DFT results

## Pt5Au (Cmmm, orthorhombic)
LDA results
reflectance at 589 nm: 75.39 %
n at 589 nm: 1.939
k (589 nm): 4.783
n at 193 nm: 1.783
k (193 nm): 1.280

## Sb4Te3 (R-3m), +1.2% uniaxial strain along [0001]
r2SCAN+D3(BJ) results
a: 4.289 Å
unit cell dimension c: 85.08 Å
mass density: 6.395 g/cm^3
⟨d_NN⟩: 2.999 Å
shortest Sb nearest-neighbour distance: 2.912 Å
largest Sb–ligand distance in the first coordination shell: 3.172 Å
experimental value: unstrained Sb4Te3 (R-3m): a = 4.275, c = 83.564 Å (293 K, diffraction)

## VRh (P4/mmm, tetragonal), at 9 GPa
r²SCAN results
electronic DOS in a window of about ±0.2 eV centered on the Fermi energy: 0.996 states/eV per atom
⟨v_F⟩: 4.725 10⁵ m/s

## η-uranium(VI) oxide, +5.4% [100]/[010] shear strain
r²SCAN results
ε(0): 24.0

## Cu3SbTe4 (Pmm2), Aem2 order
GGA-PBEsol results
mass density: 6.258 g/cm^3
⟨d_NN⟩: 2.570 Å
a: 4.231 Å
b lattice parameter: 8.635 Å
unit cell dimension c: 5.976 Å

## SiGeC2 (P3m1)
GGA-PBEsol results
m_e*: 0.38 mₑ

## Mn4FePtNi4 (P4/m, tetragonal)
LDA results
lowest Γ-point phonon frequency excluding acoustic modes (imaginary reported as negative): 84.38 cm^-1

## ScPbIO6 (P312, trigonal)
M05 results
calculated lowest direct bandgap: 4.309 eV
median photon energy of the optical transitions: 10.26 eV

## TiVAl (I4mm, tetragonal)
GGA-PBEsol results
magnetic moment per atom: 0.19 μ_B/atom

## Fr2PdF6 (Fm-3m)
SCAN+rVV10 results
m_e*: 3.21 mₑ

## ZrHfSe2Te2 (P2/m, monoclinic), ε_[100] = +3%, uniaxial
r2SCAN+rVV10 results
largest Zr–ligand distance in the first coordination shell: 2.904 Å
mean transverse normal strain: -0.206 %

## BrI (P63/mmc, hexagonal)
RPA@r2SCAN results
remark: doubtful: it includes the strain energy of another functional's geometry
energy difference ΔE with respect to the Cmcm phase: 534.0 meV per atom

## In7PAs4Sb2 (R3m, rhombohedral)
B3LYP results
calculated E_g: 0.00 eV

## nickel(II) tungstate (P2/c, monoclinic), (010) biaxial strain, ε = +1%
HSE results
calculated E_g: 3.36 eV
experimental value: unstrained NiWO4 (monoclinic wolframite, P2/c): band gap = 3.0 eV (powder, 300 K, optical absorption)

## ScBiS3 (R3c)
B3LYP results
calculated E_g: 2.84 eV

## Ga2TeSe (P-6m2)
r2SCAN+D3(BJ) results
hole effective mass m_h* harmonically averaged over directions: 0.266 mₑ
ΔE vs. P63mc order: 0.069 meV per atom